DFT results

GGA-PBEsol run on mercury(II) fluoride in No. 225 finished: unit cell dimension a = 5.549 Å, density = 9.277 g/cm³, mean NN distance = 2.403 Å, mean interatomic distance between mercury and its 8 nearest neighbouring atoms = 2.403 Å; vs expt.: a = 5.54 Å (fluorite type)
r²SCAN+D3(BJ)-ATM run on Hf2Ge in No. 140, external pressure of 9 GPa finished: calculated electronic band gap = 0.0 eV; vs expt.: Hf2Ge (I4/mcm) at ambient pressure: band gap 0 eV (metallic, no gap)
GGA-PBEsol run on rock-salt strontium telluride finished: calculated smallest direct gap = 2.318 eV; vs expt.: smallest direct gap 3.6 eV (optical spectroscopy)
GGA-PBEsol run on osmium in No. 194, (0001) plane strained biaxially by +0.8% finished: DOS within ~0.2 eV of E_F = 0.596 states/eV per atom, avg. Fermi velocity v_F = 7.897 10⁵ m/s, ħω_p (directional average) = 8.443 eV, in-plane Drude plasma frequency = 7.897 eV, c-axis unscreened plasma energy = 9.441 eV, bulk resistivity × MFP, directional mean = 5.575 10⁻¹⁶ Ω m²
GGA-PBE run on fcc elemental silver, external pressure of 5 GPa finished: DOS within ~0.2 eV of E_F = 0.253 states/eV per atom, avg. Fermi velocity v_F = 14.52 10⁵ m/s
PET-OMat-S (machine-learned potential) run on YLi2B2C in No. 139 finished: incompressibility = 80 GPa
GGA-PBE run on Hf3Ti in Pm-3m finished: incompressibility = 103 GPa
GFN1-xTB (tight binding) run on zinc-blende gallium(III) arsenide in No. 216, (001) plane strained biaxially by +3% finished: ΔE vs. the undeformed cell = 10.30 meV/atom, mean biaxial stress (tension positive) = 2.197 GPa
Stillinger-Weber (force field) run on zinc-blende cadmium telluride in No. 216, +2% (001) biaxial strain, out-of-plane dimension fixed finished: lowest optical phonon frequency at Γ (imaginary shown as negative) = 163.8 1/cm
r2SCAN meta-GGA run on ZrW3N4 in No. 221 finished: formation energy from the elements = -0.3 eV per atom
GGA-PBEsol run on TiCoCu2 in No. 99 finished: avg. Fermi velocity v_F = 2.870 10⁵ m/s, ħω_p (directional average) = 3.529 eV, in-plane Drude plasma frequency = 4.067 eV, c-axis unscreened plasma energy = 2.066 eV, bulk resistivity × MFP, directional mean = 14.94 10⁻¹⁶ Ω m², basal-plane resistivity scaling figure of merit (ρ_0λ) = 11.22 10⁻¹⁶ Ω m²
GGA-PBE run on cubic rubidium selenide, (001) plane strained biaxially by -1.2% (remark: doubtful) finished: m_h* (harmonic average over directions) = 2.497 mₑ
GGA-PBEsol run on NaAu in Fd-3m (remark: doubtful) finished: total EPC strength λ = 0.355
DFT-LDA run on NbRuSi in F-43m finished: stiffness matrix element C44 = 69.34 GPa, ν (Hill average) = 0.373, polycrystalline longitudinal elastic wave velocity v_l = 6.151 km s⁻¹, aggregate shear-wave velocity V_S = 2.768 km s⁻¹, θ_D from the mean sound velocity = 365.6 K
PET-MAD-S 1.6 (machine-learned potential) run on BeHgS2 in No. 115 finished: Hill-averaged shear modulus G_H = 32.90 GPa, VRH-averaged elastic modulus E = 86.17 GPa, stiffness matrix element C11 = 122.8 GPa, stiffness matrix element C12 = 34.33 GPa, stiffness matrix element C13 = 62.63 GPa, stiffness matrix element C33 = 118.0 GPa
GGA-PBEsol run on CaSr2Bi2 in No. 164 (remark: without LO-TO splitting) finished: highest-frequency Γ mode without LO–TO splitting = 134 1/cm
DFT-LDA run on ordered Ga0.5Al0.5Sb in No. 160 finished: formation energy from the elements = -0.1 eV per atom
GGA-PBEsol run on LaRhSi3 in No. 107 finished: resistivity ρ at 300 K = 28 μΩ·cm
DFT-LDA run on otavite (cadmium carbonate) in No. 167 finished: calculated electronic band gap = 2.7 eV
DFT-LDA run on boron nitride in No. 187, (0001) plane strained biaxially by +3% finished: ΔE vs. the undeformed cell = 50.83 meV/atom, mean biaxial stress (tension positive) = 30.25 GPa
PET-OMAD-S (machine-learned potential) run on Ta3HfC4 in No. 139 finished: Hill-averaged shear modulus G_H = 159.6 GPa, VRH-averaged elastic modulus E = 404.4 GPa, stiffness matrix element C11 = 631.4 GPa, stiffness matrix element C12 = 120.0 GPa, stiffness matrix element C13 = 116.3 GPa, stiffness matrix element C33 = 638.1 GPa
GGA-PBEsol run on CdHgTe2 in R3m finished: Hill-averaged shear modulus G_H = 14.10 GPa, VRH-averaged elastic modulus E = 38.01 GPa, stiffness matrix element C11 = 65.04 GPa, stiffness matrix element C12 = 32.56 GPa, stiffness matrix element C13 = 28.21 GPa, stiffness matrix element C33 = 68.16 GPa
GGA-PBEsol run on hcp Mg in P63/mmc, +1.5% biaxial strain in the (0001) plane finished: resistivity ρ at 300 K = 4 μΩ·cm; vs expt.: unstrained Mg (P63/mmc): resistivity 4.46 μΩ cm (298 K, 99.80% pure)
Tersoff (force field) run on wurtzite BeO in P63mc, -0.5% biaxial strain in the (0001) plane finished: ΔE vs. the undeformed cell = 0.639 meV/atom, mean biaxial stress (tension positive) = -2.785 GPa
GGA-PBEsol run on rock-salt cesium fluoride, external pressure of 2 GPa finished: incompressibility = 36 GPa; vs expt.: CsF (NaCl structure, Fm-3m) at ambient pressure: bulk modulus 23.89 GPa (298 K, from single-crystal elastic constants)
GGA-PBEsol run on V3CdN in No. 221, in the Ni3CdN lattice finished: incompressibility = 362 GPa
revPBE run on rock-salt niobium(IV) carbide finished: V/N = 11 Å^3/atom; vs expt.: volume 11.16 Å³/atom (diffraction)
GGA-PBEsol run on ordered Sc0.5Ga0.5N in No. 156, (0001) plane strained biaxially by -1% finished: strain along the (0001) plane normal = 1.184 %
AM05 run on ordered Ge0.75Si0.25 in No. 115 finished: calculated electronic band gap = 0.2 eV
r2SCAN meta-GGA run on O1-lithium titanium disulfide finished: V/N = 16 Å^3/atom; vs expt.: volume 16.03 Å³/atom (diffraction)
PET-OMAD-S (machine-learned potential) run on Hf2NbC2N in No. 107 finished: V/N = 12 Å^3/atom
GGA-PBEsol run on WTiGe2Si2 in No. 99 (remark: without LO-TO splitting) finished: highest-frequency Γ mode without LO–TO splitting = 335 1/cm